PBE+D3(BJ) run on MoSeS (space group P-6m2, hexagonal) (remark: without LO-TO splitting) finished: highest zone-center phonon frequency = 458 cm⁻¹ [measured: MoSeS (Janus 2H-type monolayer, P3m1): highest zone-centre phonon = 441 cm⁻¹ (monolayer, 298 K, Raman)]